Calculated properties

Within r²SCAN+rVV10, HgGaSbTe (R3m) is found to have a magnetic moment per atom of 0.00 μB/atom. Within DFT-HSE06, ScTlS2 (P63/mmc) is found to have a calculated minimum direct band gap of 2.68 eV and a calculated energy gap including spin-orbit interaction of 1.27 eV. As measured, it has a band gap of 1.51 eV (optical). CrZr5Sb2 (I4/mcm) was studied in DFT-r2SCAN, where its atomic volume equals 21.6 Å3/atom. Au2PdNd2 (C2/m) was studied in DFT-r2SCAN, where its ΔHf equals -0.89 eV per atom. Al3PdLi4 (P-4m2) was studied in DFT-r2SCAN, where its atomic volume equals 14.9 Å3/atom. AlFe14Ti (Cmmm) was studied in DFT-r2SCAN, where its mass per unit volume equals 7.40 g/cc, its energy above the convex hull of competing phases equals 16 meV/atom, its cohesive energy Ec equals 4.68 eV per atom and its density of states at the Fermi level equals 0.53 per eV per atom. Cd5TeS4 (I-4m2) was studied in DFT-r2SCAN, where its ΔHf equals -0.74 eV per atom. Within DFT-r2SCAN, YAl2Ge2 (P-3m1) is found to have a mass per unit volume of 4.62 g/cc, a cohesive energy Ec of 4.30 eV per atom and a density of states at the Fermi level of 0.286 per eV per atom. GaCoMn (P3m1) was studied in DFT-r2SCAN, where its mass per unit volume equals 8.24 g/cc, its energy above the convex hull of competing phases equals 68 meV/atom, its cohesive energy Ec equals 3.77 eV per atom and its density of states at the Fermi level equals 0.48 per eV per atom. Within r²SCAN+rVV10, CdHgO2 (C2/m) is found to have a calculated electronic band gap of 1.05 eV. Within DFT-r2SCAN, the (001) surface of HfZrSb (Pnma) is found to have a surface energy of 1.49 J/m2. NaBiSe2 (R-3m) was studied in DFT-HSE06, where its calculated electronic band gap equals 1.70 eV. Within r²SCAN+U, V3TiO9 (Cc) is found to have an atomic volume of 15.4 Å3/atom. Ni2Ca3H9 (P-3m1) was studied in DFT-r2SCAN, where its bulk modulus K equals 72 GPa. Within r²SCAN+rVV10, BiAl2As (I-42d) is found to have a magnetic moment per atom of 0.00 μB/atom. The (11-20) surface of MnCo3Ge2 (P-3m1) was studied in DFT-r2SCAN, where its electron work function equals 4.50 eV.